Simulation summary

At the r²SCAN level, YRe2Si2C (P4/mmm) shows a magnetization M of 0.00 μB/atom.
At the r²SCAN level, Li3Cu2Ag4Ga3 (I4/mmm) shows a volume per atom of 14.6 Å^3/atom.
According to r²SCAN, Heusler Fe2VSi (non-spin-polarized) has a volume per atom of 10.8 Å^3/atom. As measured, Fe2VSi (Fm-3m) has a volume of 11.15 Å³/atom (diffraction).
At the r²SCAN level, W2Mn2FeB5 (Cmcm) shows a formation energy from the elements of -0.36 eV atom⁻¹.
According to r²SCAN, Y2NiCrO6 (P21/c) has a density ρ of 5.90 g/cm3, a decomposition energy (negative if stable) of 3 meV per atom and a cohesive energy of 6.21 eV atom⁻¹.
According to r²SCAN, Cs2CaGeBr6 (Fm-3m) has a density ρ of 3.96 g/cm3, a decomposition energy (negative if stable) of 31 meV per atom and a cohesive energy of 3.25 eV atom⁻¹.
According to r2SCAN+U+rVV10, double perovskite Y2NiMnO6 has a formation energy from the elements of -2.88 eV atom⁻¹.
According to r2SCAN+U, CsCr2F11 (I222) has a maximum local magnetic moment of 0.85 μ_B, a μ_0M_s of 0.00 T and an E(lowest non-FM order) − E(FM) of -1 meV per magnetic atom.
At the r²SCAN level, CoBr3 (Cmc21) shows a maximum local magnetic moment of 2.68 μ_B, a μ_0M_s of 0.00 T and an E(lowest non-FM order) − E(FM) of -12.9 meV per magnetic atom.
According to PBE, 27R-SiC has a density ρ of 3.17 g/cm3, a decomposition energy (negative if stable) of -204 meV per atom and a cohesive energy of 6.41 eV atom⁻¹. In the lab, it shows a density of 3.21 g/cm³ (27R). In the lab, SiC (phase not stated) shows a cohesive energy of 6.34 eV per atom.
At the PBE level, TiVF6 (P-31c) shows a theoretical band gap of 0.31 eV.
At the r²SCAN level, HfN (P63/mmc) shows a formation energy from the elements of -1.92 eV atom⁻¹. Measurements on HfN (NaCl type, Fm-3m) find a formation enthalpy of -369.4 kJ/mol.